According to r2SCAN+rVV10, K2TiS3 in C2/c has an E_f of -1.6 eV per atom.
At the DFT-PBE level, tetragonal Bi₃LaLi₄ in #123 (element: Bi) shows a Vzz(Bi) of 71.75 10²¹ V/m², a Bi quadrupolar asymmetry parameter ηQ of 0.00, a ²⁰⁹Bi nuclear quadrupole coupling constant (NQCC) of 732.11 MHz and a highest pure quadrupole resonance frequency of bismuth-209 of 122.02 MHz.
According to DFT-r2SCAN, trigonal SnPt₂Mg₂ in #156 has a mass density of 9.88 g/cm3, an energy relative to competing phases of 23 meV/atom, a cohesive energy of the solid of 4.39 eV per atom and a DOS at the Fermi level of 0.41 per eV per atom.
According to DFT-r2SCAN, NaGaCr2O8 in C2/m has a mean atomic volume of 13 Å³/atom.
At the DFT-r2SCAN level, monoclinic Ni₂Y₃ in #12 shows a magnetization M of 0.1 μ_B/atom.
At the DFT-r2SCAN level, Ir3Pd3Pt4H2 in R-3m shows a mass density of 18.25 g/cm3, an energy relative to competing phases of 36 meV/atom, a cohesive energy of the solid of 5.10 eV per atom and a DOS at the Fermi level of 0.84 per eV per atom.
At the DFT-r2SCAN level, YbHfO3 in Pnma (temperature: 300) shows a κL along the highest-κ direction at room temperature (r2SCAN, BTE) of 5.59 W m⁻¹ K⁻¹, a mean κ_lat at room temperature with no phonon–isotope scattering (r2SCAN phonon BTE) of 5.34 W m⁻¹ K⁻¹, a Γ_4ph/Γ_total of heat-carrying phonons at room temperature (r2SCAN, BTE) of 11 % and a κ-weighted median phonon MFP (r2SCAN, BTE, 300 K) of 52.0 nm.
As measured, GaS (P63/mmc) has a band gap of 2.59 eV (beta polytype, hexagonal, 77 K). At the DD-r2SCANH with spin-orbit coupling level, β-gallium(II) sulfide in #194 shows a calculated electronic band gap of 2.8 eV.
According to DFT-PBEsol, tetragonal Zn₂RbSb₂ in #139 has an e-ph-limited resistivity at room temperature, minimised over current direction of 25.05 μΩ·cm, a ρ_max/ρ_min over crystal directions of 64.37, an electron-phonon resistivity at 77 K in the Ziman approximation of 8.67 μΩ·cm, a temperature coefficient of resistivity (TCR) due to electron-phonon scattering at room temperature of 0.34 % per K, an electron momentum relaxation time at room temperature (Drude model) of 7.7 fs and a plasma frequency (PBEsol) of 4.13 eV.
At the rev-vdW-DF2 level, tetragonal BaNaKH₄ in #107 shows a magnetization M of 0.0 μ_B/atom.
At the a learned potential, harmonic, on a structure that the potential relaxed and DFT didn't level, cubic OsZrH₆ in #216 (element: H) shows a lowest Γ-point optical phonon frequency from a machine-learned potential (negative if imaginary) of 184 cm^-1, a MLIP highest zone-center phonon frequency without the non-analytical correction of 2075 cm^-1, a MLIP-predicted frequency of the softest cell-doubling mode (negative for an unstable mode) of 78 cm^-1, a most negative phonon frequency (MLIP, 0 if no imaginary modes) of 0 cm^-1, a MLIP maximum phonon frequency of 2084 cm^-1 and an average phonon frequency from a machine-learning interatomic potential of 901 cm^-1.
According to r2SCAN, static, by perturbation theory, chalcopyrite lithium indium telluride has a powder-averaged static SHG coefficient of 40.58 pm/V and a static SHG d_max (parallel polarizations) of 55.44 pm/V.
At the DFT-HSE06 level, monoclinic CsAsS₂ in #12 shows a calculated smallest valence-to-conduction band separation at the same k-point of 2.11 eV, a mass density of 3.27 g/cm3 and an energy relative to competing phases of 16 meV/atom.
According to DFT-r2SCAN, monoclinic phosphorus oxynitride (PON) in #9 has a mass density of 2.69 g/cm3, an energy relative to competing phases of -53 meV/atom and a cohesive energy of the solid of 4.95 eV per atom.
According to DFT-r2SCAN, HgCdSe2 in P3m1 has an E_f of -0.5 eV per atom.
According to DFT-HSE06, rhombohedral InLaTe₂ in #166 has a calculated electronic band gap of 0.6 eV.
At the r2SCAN+rVV10, calibrated level, trigonal SnEuCaCl₆ in #149 shows a ¹¹⁹Sn Mössbauer isomer shift of 4.36 mm/s.
According to r2SCAN+rVV10, hexagonal barium titanium sulfide in #194 has a mass density of 4.10 g/cm3, an energy relative to competing phases of 11 meV/atom and a cohesive energy of the solid of 5.24 eV per atom.
At the DFT-r2SCAN level, hexagonal PtSrSb in #187 shows a magnetization M of 0.0 μ_B/atom.
At the DD-r2SCANH with spin-orbit coupling level, zinc rhodium oxide spinel shows an Eg^dir − Eg (DD-r2SCANH) of 0.00 eV.
According to r2SCAN+rVV10, PtBr2 in R-3 has a mean atomic volume of 30 Å³/atom.
In experiments on CdZn3O4 (alloy, P63mc), the band gap is 2.46 eV (film, near-band-edge luminescence). At the DFT-HSE06 level, CdZn3O4 in Pmn21 shows a calculated smallest valence-to-conduction band separation at the same k-point of 2.00 eV.
At the r2SCAN+rVV10 level, monoclinic TiReO₅CN in #8 shows a mean atomic volume of 15 Å³/atom.
According to DFT-r2SCAN, cubic thorium monotelluride (ThTe) in #221 has an energy relative to competing phases of -58 meV/atom and a DOS at the Fermi level of 0.43 per eV per atom.